GeSi₂O₆ (C2), uniaxial [001] strain of -1%; PBE+D3(BJ); computed minimum vertical band gap 4.767 eV
LaSi2NbO8 (I-4m2); r²SCAN; computed minimum vertical band gap 2.693 eV
AlB₂N₃ (C2/m), under 2 GPa pressure; rev-vdW-DF2; computed minimum vertical band gap 3.052 eV
Ga₄PN₃ (P4̄3m); HSE; computed minimum vertical band gap 0.688 eV
marcasite-type ruthenium diarsenide (Pnnm); HSE; computed minimum vertical band gap 1.417 eV
cubic SrTiO3 (Pm-3m), +1.5% biaxial strain in the (111) plane, other dimensions held; GW (G0W0 from PBE); computed minimum vertical band gap 3.499 eV; vs experiment: unstrained SrTiO3 (cubic perovskite, Pm-3m): smallest direct gap = 3.75 eV (Γ-Γ)
Ga₃Sc₂YN₆ (P3m1), under 9 GPa pressure; LDA; computed minimum vertical band gap 1.215 eV
cubic lithium sulfide; GW (G0W0 from PBE); computed minimum vertical band gap 5.997 eV
ZnSiN₂ (zinc silicon nitride) (P3m1), +2.25% biaxial strain parallel to (0001); GW (G0W0 from PBE); computed minimum vertical band gap 1.221 eV
Ga₂InPAs₂ (Imm2); GW (G0W0 from PBE); computed minimum vertical band gap 0.885 eV
In₂GaN₃ (P3m1), keeping the GaY₂N₃ lattice; TASK; computed minimum vertical band gap 0.306 eV
wurtzite LaN (P63mc); LDA; computed minimum vertical band gap 1.451 eV
GeSi₂C₃ (P6₃mc), -0.8% biaxial strain parallel to (112̄0); LDA+SOC; computed minimum vertical band gap 3.180 eV
ordered Ga₀.₅Al₀.₅N (P3m1), -0.5% biaxial strain parallel to (0001); HSE06@PBE; computed minimum vertical band gap 4.119 eV
orthorhombic CsPbCl3 (Pnma), on the lattice of CsPbBr3; HSE06@PBE; computed minimum vertical band gap 4.442 eV
ordered InTe₀.₅Se₀.₂₅S₀.₂₅ (P3m1); HSE06@PBE; computed minimum vertical band gap 0.259 eV
SnGeO4 (Cmmm); GW (G0W0 from PBEsol); computed minimum vertical band gap 2.672 eV
Ga3Al2NP4 (R3m); PBE0; computed minimum vertical band gap 1.065 eV
Cu₂CsCl₃ (Cmcm); LAK; computed minimum vertical band gap 2.480 eV; vs experiment: Cu2CsCl3 (Cmcm): optical gap = 4.33 eV (film, 90 K, optical absorption)
ordered Ge₀.₅Si₂.₅N₄ (Pm), uniaxial [010] strain of -1.5%; HSE06@PBE; computed minimum vertical band gap 5.673 eV
anatase-type tin dioxide; LDA (VWN); computed minimum vertical band gap 2.053 eV; vs experiment: SnO2 (P42/mnm): band gap = 3.7 eV (n-type)
SnTi₂PbO₆ (P4/mmm), under 1.5 GPa pressure; GGA-PBE; computed minimum vertical band gap 1.298 eV
Y₄Sb₂Se₃ (P4̄3m), keeping the Y₄Sb₂Te₃ lattice; GGA-PBE; computed minimum vertical band gap 0.405 eV
ordered Ba₀.₅Sr₀.₅ZrO₃ (Fm3̄m); rSCAN; computed minimum vertical band gap 3.783 eV
Al₃YO₆ (R3), uniaxial [0001] strain of +0.8%; HSE06@PBE; computed minimum vertical band gap 6.987 eV
PtHfS₂Se₂ (P3m1); r2SCAN+D3(BJ); computed minimum vertical band gap 1.473 eV
zincblende zinc sulfide, +1% biaxial strain parallel to (111); HSE06@PBE; computed minimum vertical band gap 3.276 eV; vs experiment: unstrained ZnS (zincblende, F-43m): band gap = 3.68 eV (300 K)
ordered Sn₀.₅Ge₀.₅S₁.₅Se₀.₅ (P1); GGA-PBEsol; computed minimum vertical band gap 1.716 eV
GeSiO4 (F-43m); GGA-PBE; computed minimum vertical band gap 3.920 eV
Bi₃Te₂Se (P3m1), -4.5% axial strain along [11̄00] at fixed cross-section; HSE (remark: doubtful: the gap is so narrow that the bands may be crossed or inverted); computed minimum vertical band gap 0.392 eV
ordered W₀.₅Mo₀.₅S₁.₇₅Se₀.₂₅ (Pm), under biaxial strain of -2.4% in the (001) plane, other dimensions fixed; GFN1-xTB (tight binding) (remark: doubtful: it relaxed to a cell whose proportions differ from the given one's by over 8%); computed minimum vertical band gap 1.559 eV
InScN2 (P3m1); HSE; computed minimum vertical band gap 2.511 eV